Volume: calculated and measured

CsHoZnTe3 (Cmcm): calculated: GGA-PBE 37.39 Å³/atom; GGA-PBEsol 34.69 Å³/atom; r2SCAN meta-GGA 36.56 Å³/atom; HSE06 hybrid DFT 36.93 Å³/atom; PBE0 36.85 Å³/atom | measured: 35.31 Å³/atom (153 K, diffraction)
C6H12O4 (P2/c): calculated: r2SCAN+rVV10 7.83 Å³/atom | measured: 8.41 Å³/atom (208 K, diffraction)
PuB6 (Pm-3m): calculated: r2SCAN meta-GGA 9.94 Å³/atom; GGA-PBE 9.9 Å³/atom | measured: 10.14 Å³/atom (diffraction)
NaTa3N5 (Cmcm): calculated: GGA-PBEsol 11.62 Å³/atom; GGA-PBE 11.96 Å³/atom; r2SCAN meta-GGA 11.76 Å³/atom | measured: 11.69 Å³/atom (diffraction)